Computed values

| Formula | Space group | Case | Theory | Remark | Result | expt. |
|---|---|---|---|---|---|---|
| cubic gallium nitride | - | - | PBE+D3 | - | total (electronic + ionic) dielectric constant 10.7 | static permittivity 9.4 (zincblende, 300 K) |
| GeHfO₄ | P-6m2, No. 187 | - | MACE-MPA-0 (machine-learned potential) | - | volume 25.7 Å3/atom | GeHfO4 (I41/a): volume 10.34 Å³/atom (diffraction) |
| SiGe | P-6m2, No. 187 | - | PBE | - | volume 22.1 Å3/atom | - |
| BaSrHf2O6 | P4/mmm | -0.5% uniaxial strain along [001] | r²SCAN | - | lattice parameter along the a axis 4.138 Å; c 8.227 Å; crystal density 7.990 g/cm3; average nearest-neighbor distance ⟨d_NN⟩ 2.226 Å; shortest bond length from Hf to its first coordination sphere 2.031 Å; longest center-to-vertex distance in the Hf coordination polyhedron 2.083 Å | - |
| β-silicon nitride | P6₃/m, No. 176 | -2% (10-10) biaxial strain | PBE | - | harmonic mean of the directional hole effective masses 1.105 m₀; energy difference ΔE with respect to the unstrained lattice 12.95 meV atom⁻¹; mean biaxial stress (tension positive) -9.838 GPa | - |
| Sn₂GeSi | P-4m2, No. 115 | -1% (001) biaxial strain | PBEsol | - | (001) out-of-plane strain 0.921 % | - |
| FeCoPd | P3m1, No. 156 | - | EAM (force field) | - | K_0 165 GPa | - |
| Sn₃SiO₈ | P2, No. 3 | - | PBEsol | - | min. optical phonon freq. at Γ (imag. as negative) 140.9 cm^-1; direction-averaged optical dielectric constant 4.500; zero-frequency electronic refractive index (directional average) 2.121 | - |
| Ga₂AlN₃ | P3m1, No. 156 | - | SevenNet-0 (machine-learned potential) | - | volume 11.4 Å3/atom | - |
| HfSnSi₂O₈ | I-4m2, No. 119 | under +3% shear between [100] and [001] | SevenNet-0 (machine-learned potential) | - | energy difference ΔE with respect to the unstrained lattice 2.590 meV atom⁻¹; shear component of the stress tensor 2.486 GPa | - |
| TiRu₂Al | P4/mmm, No. 123 | uniaxially strained by +1% along [001] | PBEsol | without LO-TO splitting | top zone-centre optical mode 355 cm^-1 | - |
| CoNiGeSi | Pm, No. 6 | - | PBEsol | - | density of electronic states g(E) within roughly 0.2 eV on either side of the Fermi level 0.339 states/eV per atom | - |
| NaLiTa₂O₆ | R32, No. 155 | - | HSE06@PBE | - | calculated E_g 4.79 eV | - |
| Zn6SeTe5 | P3m1 | - | Stillinger-Weber (force field) | - | G_H 23.35 GPa; VRH Young's modulus 61.88 GPa; elastic tensor component C11 91.88 GPa; elastic tensor component C12 44.40 GPa; elastic tensor component C13 40.58 GPa; elastic tensor component C33 94.97 GPa | - |
| B20 nickel monosilicide | - | +1% (001) biaxial strain | PBE | - | density of electronic states g(E) within roughly 0.2 eV on either side of the Fermi level 0.350 states/eV per atom; energy difference ΔE with respect to the unstrained lattice 0.826 meV atom⁻¹; mean biaxial stress (tension positive) 1.307 GPa | - |
| InGaP2 | P-4m2 | on the lattice of InGaAs2 | PET-OMat-S (machine-learned potential) | - | G_H 33.13 GPa; VRH Young's modulus 74.65 GPa; elastic tensor component C11 81.19 GPa; elastic tensor component C12 1.70 GPa; elastic tensor component C13 16.31 GPa; elastic tensor component C33 68.80 GPa | - |